PET-OMAD-S (machine-learned potential) run on ordered Mg₀.₈Cd₀.₂S₀.₂Se₀.₈ [Imm2] finished: volume = 25.8 Å3/atom
WC run on LiZrPdAl [F-43m] finished: volume = 15.8 Å3/atom
DFT-r2SCAN run on PdLaP [P6₃/mmc] finished: volume = 21.1 Å3/atom
MACE-MPA-0 (machine-learned potential) run on PbO2 [Pnnm], at 4.5 GPa finished: volume = 14.2 Å3/atom [experimental value: PbO2 (P42/mnm) at ambient pressure: volume 13.88 Å³/atom (diffraction)]
r2SCAN+rVV10 run on Ni₂AlCu₃ [P3m1] finished: volume = 11.5 Å3/atom
DFT-PBEsol run on hcp Ti, (10-10) in-plane biaxial strain of +0.5% finished: volume = 16.8 Å3/atom [experimental value: unstrained Ti (P63/mmc): volume 17.64 Å³/atom (diffraction)]
DFT-r2SCAN run on PbSrSSe [P4/mmm] finished: volume = 28.7 Å3/atom
DFT-r2SCAN run on Ge3C [R-3m] finished: volume = 17.6 Å3/atom
DFT-HSE06 run on Ga₄PtCu₃ [P4/mmm] finished: volume = 14.2 Å3/atom
DFT-r2SCAN run on low-pressure Mg₃BN₃, [1-100] axis strained uniaxially by +1.5% finished: volume = 12.4 Å3/atom [experimental value: unstrained Mg3BN3 (P63/mmc): volume 12.46 Å³/atom (diffraction)]
PET-MAD-S 1.6 (machine-learned potential) run on InHgF3 [Pm-3m] finished: volume = 18.6 Å3/atom
OFR2 run on AlGa₂BSb₄ [P3m1] finished: volume = 25.9 Å3/atom
DFT (LDA) run on Ag4AuSn [C2] finished: volume = 17.1 Å3/atom
DFT (LDA) run on Sn₃Se₄Te₂ [P3m1], 3 GPa (remark: doubtful: it relaxed to a cell whose proportions differ from the given one's by over 8%) finished: volume = 24.4 Å3/atom
DFT-PBEsol run on L12 Rh₃Ta [Pm-3m], [001] axis strained uniaxially by -2.4% finished: volume = 14.1 Å3/atom [experimental value: unstrained Rh3Ta (Pm-3m): volume 14.38 Å³/atom (diffraction)]
DFT-r2SCAN run on RuRbKO₂Cl₄ [I-4m2] finished: volume = 24.8 Å3/atom
OFR2 run on Ba2ScHfO6 [Fm-3m] finished: volume = 14.4 Å3/atom
SG4 run on K₃F₂Br [Immm] finished: volume = 25.6 Å3/atom
DFT (LDA) run on SnHfTe₄ [P3m1] finished: volume = 29.3 Å3/atom
EAM (force field) run on Zr₃Mg [I4/mmm], (001) in-plane biaxial strain of -1.5% finished: volume = 22.3 Å3/atom
EAM (force field) run on Al₃Ti [Pmmm] (remark: doubtful: it relaxed to a cell whose proportions differ from the given one's by over 8%) finished: volume = 17.1 Å3/atom
DFT-r2SCAN run on Al₄Ti₂Lu [I4/mmm] finished: volume = 17.8 Å3/atom
DFT-r2SCAN run on Zn₅MgO₆ [C222] finished: volume = 11.8 Å3/atom
DFT-HSE06 run on VNa₃H₆ [R-3] finished: volume = 11.8 Å3/atom
HSEsol run on AlB2-type TiB₂ [P6/mmm], (10-10) in-plane biaxial strain of +1.2% finished: volume = 8.4 Å3/atom [experimental value: unstrained TiB2 (P6/mmm): volume 8.59 Å³/atom (diffraction)]
DFT-PBEsol run on CdRu₂V [Fm-3m], 10 GPa finished: volume = 13.9 Å3/atom
MS-B86bl run on PtV₆Si [Pm-3] finished: volume = 13.3 Å3/atom
MEAM (force field) run on MnCr₂ [Cmcm], (010) in-plane biaxial strain of -1.6% finished: volume = 12.0 Å3/atom
BEEF-vdW run on InPd₂Sr [R-3m] finished: volume = 24.9 Å3/atom
AM05 run on AlGaLiSc [Pmmm] finished: volume = 16.8 Å3/atom
DFT-PBEsol run on Ni5Al3 [Cmmm], +1% biaxial strain in the (100) plane finished: volume = 11.4 Å3/atom
HSE12s+SOC run on NbTi₂Si₂ [P4/mbm], [110] axis strained uniaxially by +1.5% finished: volume = 15.2 Å3/atom